| formula | symmetry | functional | result | experiment |
|---|---|---|---|---|
| RhGe | Pnma | PBE0 | a 5.671 Å; b 3.229 Å; lattice constant c 6.467 Å | a = 5.7, b = 3.25, c = 6.48 Å (diffraction, on the paper's own axes) |
| Al2 Be1 O4 | Pnma, No. 62 | rev-vdW-DF2 | a 9.460 Å; b 5.508 Å; lattice constant c 4.450 Å | a = 9.404, b = 5.476, c = 4.427 Å (diffraction, on the paper's own axes) |
| I4 Se1 Tl6 | P4/mnc, No. 128 | vdW-DF3-opt2 | a 9.147 Å; lattice constant c 9.697 Å | a = 9.18, c = 9.68 Å |
| Cl1 Fe1 O1 | Pmmn, No. 59 | r2SCAN+rVV10 | a 3.316 Å; b 3.722 Å; lattice constant c 7.849 Å | a = 3.79 Å (on the paper's own axes) |
| karrooite (MgTi2O5) | - | optB86b-vdW | a 3.737 Å; b 9.749 Å; lattice constant c 10.043 Å | a = 3.745, b = 9.728, c = 9.99 Å (diffraction, on the paper's own axes) |
| Al2 Fe3 Si4 | Cmcm, No. 63 | MS2 | a 3.620 Å; b 12.160 Å; lattice constant c 9.981 Å | a = 3.669, b = 12.385, c = 10.147 Å (293 K, diffraction, on the paper's own axes) |
| Ba3 S7 Zr2 | P42/mnm, No. 136 | BLYP | a 7.268 Å; lattice constant c 25.825 Å | a = 7.079, c = 25.437 Å (n=2 Ruddlesden-Popper, with octahedral rotation, single crystal, single-crystal X-ray diffraction) |
| cubic diamond (C) | - | LAK | a 3.573 Å | a = 3.57 Å (diamond) |